First-principles data

With DFT (r2SCAN), we obtain for PbN3Br (space group No. 11) (remark: doubtful) a hole effective mass (harmonic mean over directions) of 1.233 m₀.
With DFT-PBEsol, we obtain for CoNiSi4 (space group No. 59) (+1.5% (100) biaxial strain) an electronic density of states near the Fermi level (within about 0.4 eV) of 0.206 states/eV per atom, an elastic strain energy of 5.259 meV/atom and an average in-plane stress (tensile positive) of 4.513 GPa.
With DFT (LDA), we obtain for wurtzite InAs (space group P63mc) (+3% uniaxial strain along [0001]) an atomic volume of 28.3 Å³ per atom. Experiment gives unstrained InAs (F-43m) a volume of 27.79 Å³/atom (diffraction).
With DFT (r2SCAN), we obtain for Al3GaBP5 (space group No. 8) (-2% strain applied along the [001] axis) an average electron effective mass of 0.36 m₀.
Calculations on LaTiAl2O6 (space group No. 123) with SCAN yield a computed bandgap energy of 0.00 eV.
Calculations on K2CaZrSe4 (space group No. 10) with r2SCAN+rVV10 yield a computed Eg (direct) of 1.087 eV.
With TM, we obtain for Cd7S5SeTe (space group No. 160) (under 6 GPa) an electronic density of states near the Fermi level (within about 0.4 eV) of 0.095 states/eV per atom.
With hybrid DFT (HSE06), we obtain for MnZn12 (space group Im-3) an electronic density of states near the Fermi level (within about 0.4 eV) of 0.292 states/eV per atom, a DOS spin polarization near EF of -5.84 % and a largest on-site spin moment of 4.025 Bohr magnetons.
With hybrid DFT (HSE06), we obtain for Ca2VCrF10 (space group No. 2) (under 6 GPa) a net magnetic moment μ of 0.36 μB per atom.
With PET-OMat-S (machine-learned potential), we obtain for SrCaRh2In8 (space group No. 25) a Hill-averaged shear modulus GH of 27.66 GPa, a Hill-averaged Young's modulus of 71.61 GPa, a polycrystalline Poisson's ratio ν (Hill average) of 0.294, a polycrystalline longitudinal sound velocity of 3.641 km/s, a polycrystalline shear wave velocity of 1.966 km/s and a Debye characteristic temperature from elastic data of 225.8 K.
With DFT-PBEsol, we obtain for InGaAsSb (space group No. 47) an atomic volume of 22.5 Å³ per atom.
Calculations on CuSc4MnSe8 (space group No. 160) with PET-OMat-S (machine-learned potential) yield a K0 of 59 GPa.